PBEsol+U gives AgCrS2 (P-3m1) a maximum spin magnetic moment on a single atom of 2.920 μ_B. In the lab, AgCrS2 (R3m) shows an ordered moment of 2.66 μB (for Cr, 1.5 K, neutron powder diffraction).
r²SCAN predicts that hexagonal Tl6MnO4 (P6_3mc, No. 186) has a maximum spin magnetic moment on a single atom of 4.350 μ_B.
HSEsol gives monoclinic VPtSe2Te2 (P2/m, No. 10) a maximum spin magnetic moment on a single atom of 1.887 μ_B.
PBE+U gives orthorhombic Li2PdFeF7 (Imma, No. 74) a maximum spin magnetic moment on a single atom of 4.400 μ_B.